Formula, Space group, System, measured, Functional, Atomic volume [A^3/atom]
W2OsB, #19, spin polarisation off, -, r2SCAN, 12.8
Ni4Zn5Sb4, #215, -, -, r2SCAN, 16.6
Ni2VSi, Fm-3m, -, -, r2SCAN, 11.3
ZnTa4Te4S4, #216, spin polarisation off, -, PBE, 25.1
Li3B5O9, #5, -, -, r2SCAN, 11.6
LiNiO2 (lithium nickel dioxide), #12, -, -, r2SCAN, 8.3
Na2PbHfF8, I-4, -, -, r2SCAN, 14.2
NaIO4 (sodium metaperiodate), #14, -, NaIO4 (I41/a): volume = 14.18 Å³/atom (diffraction), PBEsol, 12.9
Sc3C2Cl, #194, -, -, r2SCAN+rVV10, 14.8
Ni2ZrTe2, #115, spin polarisation off, -, r2SCAN, 21.6
SrCeN2, R-3m, -, volume = 17.00 Å³/atom (diffraction), r2SCAN, 17.1
MnCrAsO6, #102, -, -, PBE+U, 9.8